ordered Sc₀.₅In₀.₂₅Al₀.₂₅N (R3m), R3m site ordering, fraction of unlike pairs = 20% by PET-MAD-S 1.6 (machine-learned potential) => V/N 10.8 Å³ per atom
Ca3 H2 I4 (I4/mmm) by DFT (PBE) => V/N 39.9 Å³ per atom
Ca2 Cr2 O5 (Pbam) by DFT (r2SCAN) (remark: not the ground state) => V/N 11.6 Å³ per atom
Co5 Ge3 Pd3 Si1 (P3m1) by MACE-MPA-0 (machine-learned potential) => V/N 13.1 Å³ per atom
ordered Hf₀.₇₅Ti₀.₂₅O₂ (P4/mmm) by DFT (PBEsol) => V/N 10.2 Å³ per atom
InAlO3 (R3c) by LAK => V/N 10.4 Å³ per atom
ordered Ga₀.₅Al₀.₅As (P3m1) by PBE+D2 => V/N 22.4 Å³ per atom
aluminum tantalate (Cmmm) by DFT (PBE) => V/N 10.6 Å³ per atom; vs lab value: AlTaO4 (C2/m): volume = 11.73 Å³/atom (diffraction)